First-principles data

| Compound | Symmetry | Case | observed | Method | Remark | Result |
|---|---|---|---|---|---|---|
| O1-NiO2 | - | +1.6% [1-100] uniaxial strain, lateral dimensions fixed | - | r²SCAN+D3(BJ) | - | total energy per atom referenced to zero strain 2.999 meV per atom; uniaxial stress (tension positive) 6.096 GPa |
| orthorhombic GaAl2As3 | Pmn21 | - | - | PBEsol | - | E_f -0.39 eV/atom |
| zinc-blende InN | - | +1% [110] uniaxial strain | unstrained InN (wurtzite, P63mc): hole mobility 30 cm²/(V s) (300 K) | PBEsol on HSE06 bands+SOC | doubtful | p-type carrier mobility at 300 K (orientational average) 111.9 cm² V⁻¹ s⁻¹; hole mobility along the stress direction at 300 K 85.23 cm² V⁻¹ s⁻¹; mean hole mobility transverse to the applied stress at 300 K 125.2 cm² V⁻¹ s⁻¹ |
| trigonal GaAlBAs3 | P3m1 | - | - | PBEsol | - | C33 196.2 GPa; C44 43.74 GPa; polycrystalline Poisson's ratio ν (Hill average) 0.247; Vickers hardness (empirical model) 7.561 GPa; longitudinal acoustic velocity (polycrystalline average) 5.653 km s⁻¹; transverse elastic wave velocity in the polycrystal 3.275 km s⁻¹ |
| hexagonal PuCl3 | P63/m | under biaxial strain of +4.5% in the (0001) plane | unstrained PuCl3 (P63/m): volume 24.99 Å³/atom (diffraction) | PET-OMat-S (machine-learned potential) | - | volume 26.9 Å^3/atom |
| monoclinic LaInSeS | Pm | - | - | MACE-MPA-0 (machine-learned potential) | - | VRH shear modulus G 21.37 GPa; isotropic Young's modulus in the Voigt–Reuss–Hill (VRH) scheme 55.05 GPa; polycrystalline Poisson's ratio ν (Hill average) 0.288; longitudinal acoustic velocity (polycrystalline average) 3.509 km s⁻¹; transverse elastic wave velocity in the polycrystal 1.915 km s⁻¹; Debye temperature (elastic) 214.7 K |
| tetragonal SiBr4 | I-42m | - | - | HSE06+D3 | without LO-TO splitting | ω_max(Γ) 478 cm⁻¹ |
| rhombohedral ordered In0.8Al0.2P0.2Sb0.8 | R3m | - | - | PBEsol | - | lowest Γ-point phonon frequency excluding acoustic modes (imaginary reported as negative) 25.99 cm⁻¹ |
| tetragonal ordered Ba0.5Ca0.5IrN | P-4m2 | - | - | r2SCAN | - | E_f -0.71 eV/atom |
| monoclinic CsLiZrBr4Cl2 | C2 | - | - | HSE06 | - | calculated lowest direct band-gap energy E_dir 4.249 eV |
| rhombohedral Ge2Si3C2 | R3m | 4 GPa | - | GFN1-xTB (tight binding) | - | volume 15.8 Å^3/atom |
| tetragonal ZnSnP2 | P-4m2 | 8 GPa | - | LDA | - | volume 19.9 Å^3/atom |
| orthorhombic Ta3CN2 | Amm2 | - | - | PBEsol | - | E_f -1.01 eV/atom |
| monoclinic LaLuNb2O8 | Cm | under biaxial strain of -2% in the (001) plane | - | r2SCAN | - | distance from oxygen to the furthest atom in its first coordination sphere 2.397 Å; (001) out-of-plane strain 1.840 % |
| tetragonal Ni5Cd | P4/mmm | - | - | PBEsol | - | magnetic moment 0.39 μB/atom |
| rhombohedral ordered InAs0.4P0.6 | R3m | - | - | PBEsol | - | lowest Γ-point phonon frequency excluding acoustic modes (imaginary reported as negative) 33.73 cm⁻¹ |
| orthorhombic Ru2AuAl3 | Cmmm | - | - | r2SCAN | - | lattice parameter a 4.207 Å; b-axis lattice constant 12.74 Å; lattice parameter c 3.109 Å; mass per unit volume 9.570 g cm⁻³; ⟨dNN⟩ 2.576 Å |
| Cr2InGaO8 | Imm2 | - | - | r²SCAN+rVV10 | - | volume 10.3 Å^3/atom |
| tetragonal LuZrTaO6 | P42nm | - | - | r2SCAN | - | volume 12.8 Å^3/atom |
| stannite Cu2CdSiTe4 | I-42m | +1% biaxial strain in the (110) plane | - | PBEsol | - | volume 27.6 Å^3/atom |
| Cs2K2Cd4AsP3 | Cm | - | - | r²SCAN+D3(BJ)-ATM | - | volume 30.2 Å^3/atom |
| 1T-PtS2 | P-3m1 | -1.5% biaxial strain in the (10-10) plane | PtS2 (P-3m1): highest zone-centre phonon 343 cm⁻¹ (film, Raman) | HSE06+D3 | without LO-TO splitting | ω_max(Γ) 356 cm⁻¹ |
| tetragonal InGa2P2As | I-4m2 | 1.5 GPa | - | PBEsol | - | volume 22.2 Å^3/atom |
| orthorhombic Ti2MoAl5 | Pmm2 | - | - | HSE06 | - | E_f -0.37 eV/atom |